First-principles data

α-titanium (space group P6_3/mmc), at 10 GPa by MEAM (force field) -> atomic volume 16.3 Å3/atom [observed: Ti (P63/mmc) at ambient pressure: volume 17.66 Å³/atom (diffraction)]
Cd2HgS3 (space group P3m1) by LDA (VWN) -> calculated smallest direct gap 0.198 eV
MgSe2TeZn2 (space group P3m1), lattice parameters set to CdZn2Se2Te values by PBEsol -> calculated E_gap 0.76 eV
cubic double perovskite barium zinc tungstate by PET-OMat-S (machine-learned potential) -> κl,avg (300 K) 3.279 W/m-K, mean κ_lat of the monoisotopic crystal at T = 300 K 3.298 W/m-K
α-alane (aluminium hydride), +1% equibiaxial strain in (10-10) by PBE -> atomic volume 9.0 Å3/atom [observed: unstrained AlH3 (Pnnm): volume 9.52 Å³/atom (293 K, diffraction)]
AlBTi2 (space group P6_3/mmc), lattice parameters set to Ti2AlC values by PBEsol -> DOS near EF (about ±0.2 eV) 0.764 states/eV per atom
C2NTaZr2 (space group P3m1) by PBE -> DOS near EF (about ±0.2 eV) 0.297 states/eV per atom
rhombohedral Al4C3 (space group R-3m), +0.75% uniaxial strain along [0001] by PBEsol -> elastic strain energy 0.683 meV per atom, axial stress under uniaxial loading (tensile positive) 2.654 GPa
Ga2Y (space group P6/mmm), at 4 GPa by PET-OMat-S (machine-learned potential) -> atomic volume 19.9 Å3/atom [observed: Ga2Y (P6/mmm) at ambient pressure: volume 21.10 Å³/atom (diffraction)]
wurtzite indium(III) antimonide, input geometry: Cmc2_1, No. 36 by PET-OMAD-S (machine-learned potential) -> atomic volume 34.6 Å3/atom [observed: InSb (F-43m): volume 34.12 Å³/atom (diffraction)]
zinc-blende GaAs (space group F-43m) by PBEsol -> unit-cell edge length a 5.664 Å, ρ 5.286 g/cm3, nearest-neighbor distance averaged over all atoms 2.453 Å, shortest bond length from Ga to its first coordination sphere 2.453 Å, distance from gallium to the furthest atom in its first coordination sphere 2.453 Å [observed: a = 5.653 Å (300 K, bulk), density 5.32 g/cm³ (semi-insulating)]
TaTiC2 (space group P4/mmm) by PET-OMAD-S (machine-learned potential) -> elastic modulus C44 130.6 GPa, Hill-averaged Poisson ratio 0.239, longitudinal wave speed cL in a polycrystal 7.043 km s⁻¹, transverse elastic wave velocity in the polycrystal 4.125 km s⁻¹, Debye temperature from elastic constants 623.0 K
rock salt lead(II) telluride, +1.5% equibiaxial strain in (001), other strain components zero by GLLB-SC -> calculated E_gap 1.45 eV [observed: unstrained PbTe (rock salt, Fm-3m): band gap 0.19 eV (4 K, earlier experiment)]
metallic lead (Pb) (space group Fm-3m) by EAM (force field) -> modulus of rigidity (Hill average) 4.95 GPa, E_VRH 14.36 GPa, elastic modulus C11 53.50 GPa, elastic modulus C12 48.02 GPa, elastic modulus C44 7.34 GPa, Hill-averaged Poisson ratio 0.452 [observed: shear modulus 5.4 GPa (approximate), Young's modulus 16 GPa, C11 49.5 GPa (fcc, single crystal, 298 K), C12 39.2 GPa (fcc, 298 K), C44 14.4 GPa (fcc, single crystal, 298 K), Poisson's ratio 0.43 (approximate)]
tetragonal platinum monosulfide, at 2.5 GPa by PBEsol (remark: without LO-TO splitting) -> maximum zone-center phonon frequency (no LO-TO splitting) 488 cm^-1
Hf2MoTiN4 (space group I4/mmm) by PET-OMat-S (machine-learned potential) -> atomic volume 10.8 Å3/atom